Calculated properties

KTl2AuO2 [Pnnm] was studied in r2SCAN+rVV10, where its effective hole mass along the crystallographic c axis equals 1.1 m₀, its mh* along b equals 1.4 m₀ and its hole effective mass along the a axis equals 2.8 m₀.
Within r2SCAN+rVV10, Se6 U2 V1 [C2/m, no. 12] is found to have a U local moment of 1.74 μB and a V local moment of 1.74 μB.
Au5 Cu2 Si1 [Cmcm, no. 63] was studied in r2SCAN, where its free-carrier plasma frequency equals 4.83 eV, its vF,rms equals 7.56 ×10⁵ m/s, its product of resistivity and mean free path equals 16.9 ×10⁻¹⁶ Ω m², its lowest plasma frequency ωp equals 4.71 eV, its maximum Drude plasma frequency equals 4.94 eV and its electrical resistivity times electron mean free path (ρ·λ) for transport along the best axis equals 16.3 ×10⁻¹⁶ Ω m².
Within r2SCAN, Al8 Ca3 Sc1 [P3m1, no. 156] is found to have a resistivity × MFP, worst axis of 16.9 ×10⁻¹⁶ Ω m².
C14 Laves phase NbFe2 [P63/mmc] was studied in r2SCAN, where its ΔHf equals -0.02 eV per atom. In experiments on it, the formation enthalpy is -40.8 kJ/mol, or -0.141 eV/atom (C14 Laves (MgZn2 type), drop solution calorimetry).
Within r2SCAN, Cu2 In1 Ru1 Y4 [R3̄m, no. 166] is found to have a wavelength at the reflectance minimum of 450 nm and a reflectivity at the dip of 41 %.
Within r2SCAN+rVV10 shifted to the HSE06 gap, K5 Nb1 P4 Sr1 [Cc, no. 9] is found to have a long-wavelength refractive index of 2.42, an electronic contribution to the dielectric constant of 5.85, a n(589 nm) of 3.03, a Δn(λ → ∞) of 0.061, a Δn(589 nm) of 0.095 and a direct absorption edge (α = 1 μm⁻¹) of 2.09 eV.
Within r2SCAN, B2 Co2 La2 N3 Y1 [I4/mmm, no. 139] is found to have a R(450 nm) of 36 %, a R(550 nm) of 40 %, a R(633 nm) of 41 % and a R(650 nm) of 41 %.
Within r2SCAN+U shifted to the HSE06 gap, Am1 Ba4 Mn3 O12 [R3̄m, no. 166] is found to have a direct absorption edge (α = 1 μm⁻¹) of 3.59 eV, a calculated absorption threshold measured from the band-gap energy of 0.70 eV, a direct absorption edge (α = 10 μm⁻¹) of 3.62 eV, a direct optical absorption coefficient α at λ = 589 nm of 0.00 per μm and an ideal solar conversion efficiency of a 0.5 micron thick PV cell without phonon-assisted absorption of 2.2 %.
Na2CuF4 [P21/c] was studied in r2SCAN+U, where its magnetization equals 0.14 T.
Bi4 H2 O1 Sr8 [I4/mmm, no. 139] was studied in HSE06, where its calculated minimum direct band gap equals 1.52 eV, its calculated E_gap with SO coupling equals 0.97 eV and its calculated direct gap Eg,dir with spin-orbit coupling included equals 0.99 eV.
Ba4 Cu1 Ir2 Zn1 [P6̄m2, no. 187] was studied in r2SCAN+rVV10, where its CIE L* equals 71, its a* coordinate in CIELAB color space equals -2, its b* (CIELAB color) equals -5 and its C* equals 5.
Within r2SCAN+U, Fe4 La3 O12 Y1 [Pm, no. 6] is found to have a dNN(Fe–O) of 1.99 Å, a dNN(Y–O) of 2.28 Å and a dNN(La–O) of 2.39 Å.
C₅H₆Br₂N₂ [Cmce, no. 64] was studied in r2SCAN+rVV10, where its ratio of bulk modulus to shear modulus equals 3.23, its speed of sound (longitudinal) equals 3.07 km s⁻¹, its shear sound velocity equals 1.44 km s⁻¹, its mean sound velocity vm equals 1.62 km s⁻¹, its Debye temperature θD equals 208 K and its minimum lattice thermal conductivity κ_min equals 0.62 W/(m K).
Within r2SCAN+rVV10, Na₂Mg(H₂P₂O₇)₂·4H₂O [P2₁/m, no. 11] is found to have a dNN(H–O) of 0.97 Å, a dNN(P–O) of 1.49 Å, a dNN(Mg–O) of 2.05 Å and a dNN(Na–O) of 2.28 Å.
LaRhGeSi2 [I4mm] was studied in r2SCAN, where its calculated energy gap equals 0.00 eV.